First-principles data

Q: What does HSE give for RbRhSe2 in R-3m?
A: The calculated band gap Eg is 1.81 eV.

Task: estimate the HISS result for tetragonal V8MoWAl2 in #139.
Answer: calculated band gap Eg 0.00 eV

Q: What does r²SCAN0 give for rhombohedral Te2Se in #160 (-1% equibiaxial strain in (0001))?
A: The calculated band gap Eg is 1.42 eV.

Q: What does HSE give for rhombohedral Ba2LaSbO6 in #148?
A: The calculated band gap Eg is 5.80 eV.

Task: estimate the DD-r²SCANH result for orthorhombic CaMg3C8 in #71.
Answer: calculated band gap Eg 4.45 eV

Q: What does rev-vdW-DF2 give for tetragonal Si2Al in #123?
A: The calculated band gap Eg is 0.00 eV.

Q: What does HSE give for orthorhombic Sr2TiO4 in #55?
A: The calculated band gap Eg is 4.27 eV.
Measurements on Sr2TiO4 (I4/mmm) find an optical gap of 3.46 eV (from a Tauc plot for an indirect gap, at an unstated temperature, by diffuse reflectance, on a powder).

Q: What does r²SCAN+SOC give for cubic CoPt3 in #221 (biaxially strained by +3% in the (001) plane, cell otherwise fixed)?
A: The calculated band gap Eg is 0.00 eV.

Q: What does r²SCAN give for tetragonal ZnSnBi2 in #122?
A: The calculated band gap Eg is 0.00 eV.

Task: estimate the HSE result for cubic CoSbTe in #198.
Answer: calculated band gap Eg 0.86 eV

Task: estimate the r²SCAN+D3(BJ) result for rhombohedral Zr3S2Se4 in #146 (ε_[0001] = -1%, uniaxial).
Answer: calculated band gap Eg 0.76 eV

Task: estimate the BLYP+U result for HfTiN2O in I4mm (+1.6% biaxial strain in the (110) plane, other dimensions held).
Answer: calculated band gap Eg 1.42 eV

Q: What does M08-HX give for rhombohedral Mg2Sn3S3Se2 in #166 (fixed Mg2Pb3S3Se2 cell)?
A: The calculated band gap Eg is 2.28 eV.

Q: What does HSE give for tetragonal YZr2Rh in #99 (remark: doubtful: it relaxed to a cell whose proportions differ from the given one's by over 8%)?
A: The calculated band gap Eg is 0.00 eV.

Task: estimate the BEEF-vdW result for Au3Cu5 in Cmmm.
Answer: calculated band gap Eg 0.00 eV

Q: What does TPSS give for tetragonal BaAl2Te4 in #97?
A: The calculated band gap Eg is 1.82 eV.

Task: estimate the GW (G₀W₀@r²SCAN) result for LiScAuIn in F-43m.
Answer: calculated band gap Eg 0.37 eV

Task: estimate the PBEsol0 result for cubic TiAuAl in #216.
Answer: calculated band gap Eg 1.79 eV

Q: What does r²SCANh give for BeAu2SiSe4 in I-42m?
A: The calculated band gap Eg is 0.86 eV.

Task: estimate the HSE result for MgRuSi2O6 in C2/m.
Answer: calculated band gap Eg 2.55 eV

Q: What does TPSSh give for tetragonal InBN2 in #115 (-0.75% equibiaxial strain in (110))?
A: The calculated band gap Eg is 1.49 eV.

Q: What does HSE give for rhombohedral InGa3As2Sb2 in #160 (+1.5% equibiaxial strain in (11-20))?
A: The calculated band gap Eg is 0.00 eV.

Q: What does HSE give for defect chalcopyrite MgGa2Se4?
A: The calculated band gap Eg is 2.95 eV.
As measured, it has a band gap of 2.96 eV (defect chalcopyrite-like, tetragonal, powder, 300 K, UV-Vis-NIR diffuse reflectance).

Task: estimate the HSE result for Au3Zn2Al in Cmmm (at 10 GPa).
Answer: calculated band gap Eg 0.00 eV

Task: estimate the B3PW91 result for Be2Cd3Se2Te3 in Imm2 (at 2 GPa).
Answer: calculated band gap Eg 2.15 eV

Task: estimate the PBEsol+DMFT result for B2 NiMn (ε_[110] = +0.8%, uniaxial).
Answer: calculated band gap Eg 0.00 eV
Experimentally, unstrained NiMn (L1_0, P4/mmm) has a band gap of 0 eV (a metal, no gap).

Task: estimate the SCAN result for tetragonal Mg4LaAg in #123 (fixed Mg4ScAg cell).
Answer: calculated band gap Eg 0.00 eV

Task: estimate the OFR2 result for rhombohedral InAl7As5Sb3 in #160.
Answer: calculated band gap Eg 0.69 eV

Q: What does DFT-LDA give for tetragonal CaPdGa2Pb in #107?
A: The calculated band gap Eg is 0.00 eV.

Task: estimate the HSE result for rhombohedral Ca2AuN in #166 (fixed Ba2AuN cell).
Answer: calculated band gap Eg 0.78 eV

Q: What does HISS give for palmierite-type Ba3Nb2O8 in R-3m (-1.6% biaxial strain in the (0001) plane)?
A: The calculated band gap Eg is 6.95 eV.

Q: What does HSE12 give for orthorhombic VPd in #51?
A: The calculated band gap Eg is 0.00 eV.